First-principles data

Tl2O (R-3m) by HSE06+D3(BJ) -> calculated energy band gap 1.04 eV
arsenious oxide (R3m), under uniaxial strain of -3% in the [1-100] direction by GLLB-SC -> calculated energy band gap 5.55 eV; vs experiment: unstrained As2O3 (phase not stated): band gap 4.0 eV (approximate value)
C30H36Br2N2O4 (P-1), at 1 GPa by rVV10 (remark: doubtful: the cell isn't fully relaxed) -> calculated energy band gap 1.41 eV
NbCoPtAl (F-43m) by PBEsol+DMFT -> calculated energy band gap 0.00 eV
C22H12N2O2S (P-1), at p = 2 GPa by HSE06+D3(BJ) -> calculated energy band gap 1.40 eV
Ag2YAsO4 (P2/m), on the lattice of Na2YAsO4 by DFT (r2SCAN) -> calculated energy band gap 0.00 eV
Pd2CuSn (Pmmn) by DFT (LDA) -> calculated energy band gap 0.00 eV
BaScB2O6 (R-3), +2% strain along [1-100], no Poisson relaxation by DFT (r2SCAN) -> calculated energy band gap 0.00 eV
PdNiGe2 (P2_1/m), under uniaxial strain of -1.2% in the [001] direction by rev-vdW-DF2 -> calculated energy band gap 0.00 eV
KNbS2 (P-6m2) by PBEsol+DMFT -> calculated energy band gap 0.96 eV
tetragonal caesium lead bromide by B3LYP -> calculated energy band gap 3.15 eV
Nb4Ir3Rh (Pmmm) by hybrid DFT (HSE06) -> calculated energy band gap 0.00 eV
orthorhombic-I zirconium(IV) oxide (Pbca), ε_biax = -0.8% in the (001) plane by GW (G0W0 from HSE06) -> calculated energy band gap 5.81 eV; vs experiment: unstrained ZrO2 (P21/c): band gap 5.5 eV
NbSiSe (P4/nmm), -1.6% biaxial strain in the (001) plane by r2SCAN+D3(BJ) -> calculated energy band gap 0.00 eV
sinoite (disilicon dinitride oxide) by TM -> calculated energy band gap 5.08 eV
Hf3SnSe8 (R-3m) by HSE06+D3(BJ) -> calculated energy band gap 0.00 eV
NaAuS2 (C2/m) by hybrid DFT (HSE06) -> calculated energy band gap 0.75 eV
B2 VRu (Pm-3m), at 16 GPa by hybrid DFT (HSE06) -> calculated energy band gap 0.00 eV; vs experiment: VRu (CsCl type, Pm-3m) at ambient pressure: band gap 0 eV (a metal, no gap)
In5AlAs6 (Pm) by DFT (PBEsol) -> calculated energy band gap 0.00 eV
SrIn2 (P6/mmm) by DFT (r2SCAN) (remark: doubtful: it relaxed to a cell whose proportions differ from the given one's by over 8%) -> calculated energy band gap 0.00 eV
ordered Ge0.375Sn0.375Si0.25 (Cm), +1.5% biaxial strain in (001), no Poisson relaxation by DFT (PBEsol) -> calculated energy band gap 0.00 eV
Pt4S6SeTe (P3m1) by hybrid DFT (HSE06) (remark: doubtful) -> calculated energy band gap 0.31 eV
silicon tetrahydride (I-43m), ε_biax = -1.6% in the (111) plane by rVV10 -> calculated energy band gap 6.42 eV
Ag3AuO6 (P1) by DFT (r2SCAN) -> calculated energy band gap 0.65 eV